monoclinic TlFeSe2 (C2/m, No. 12), under uniaxial strain of -2% in the [010] direction by LDA (remark: not the ground state; doubtful) => electronic density of states near the Fermi level (within about 0.2 eV) 0.675 states/eV per atom
BeHg3SeTe3 (Amm2) by HSE12s => theoretical E_gap 0.6 eV
trigonal Tl2LiMnH6 (P-3m1, No. 164), at a pressure of 2 GPa by HSE12s => maximum local spin moment 1.782 μB
hexagonal In3AuAl3Ge2 (P-62m, No. 189) by MACE-MPA-0 (machine-learned potential) => formation enthalpy 0.0 eV/atom
C30H15IN9 (P1), at 1 GPa by r2SCAN+D3(BJ) (remark: doubtful: the cell isn't fully relaxed) => V/N 11 Å3/atom; vs experimental value: C30H15IN9 (P1) at ambient pressure: volume 12.48 Å³/atom (293 K, diffraction)
CsGdCdSe3 (Cmcm) by HSE06 => theoretical E_gap 2.9 eV; vs experimental value: band gap 2.6 eV (single crystal, (010) face)
orthorhombic Mg2Zn3S2Se3 (Imm2, No. 44), +2% equibiaxial strain in (010), other strain components zero by vdW-DF2 => conduction-band effective mass 0.16 m0
rhombohedral Nb (R-3m, No. 166) by PBEsol => electronic density of states near the Fermi level (within about 0.2 eV) 1.338 states/eV per atom, average v_F 4.479 10⁵ m/s
cubic Ti6RuPd (Pm-3, No. 200) by PBEsol (remark: without LO-TO splitting) => ω_max(Γ) 303 cm⁻¹
cubic TiCu3 (Pm-3m, No. 221), constrained to the TiPd3 lattice by HISS (remark: doubtful) => elastic tensor component C11 19.22 GPa, elastic tensor component C12 101.9 GPa, elastic tensor component C44 -60.95 GPa
rhombohedral InTlCl6 (R-3, No. 148) by SOGGA11 => B_0 22 GPa
tetragonal RhPt5 (P4/mmm, No. 123), +4.5% equibiaxial strain in (001), other strain components zero by PBEsol => electronic density of states near the Fermi level (within about 0.2 eV) 2.021 states/eV per atom, strain-induced change in total energy 100.2 meV atom⁻¹, mean in-plane normal stress in the tension-positive convention 21.24 GPa
monoclinic In4N2PAs (Cm, No. 8) by MS-B86bl => electronic density of states near the Fermi level (within about 0.2 eV) 0.143 states/eV per atom
monoclinic BiCrI6 (C2, No. 5) by HSE06 => theoretical E_gap 1.8 eV
Al3N2P (Cmc21) by SCAN+rVV10 (remark: doubtful: it includes the strain energy of another functional's geometry) => formation enthalpy -1.3 eV/atom
trigonal BaSr2Ti3O9 (P-3m1, No. 164), under uniaxial strain of +2.4% in the [11-20] direction by PBEsol => strain-induced change in total energy 5.858 meV atom⁻¹, tension-positive uniaxial stress 6.647 GPa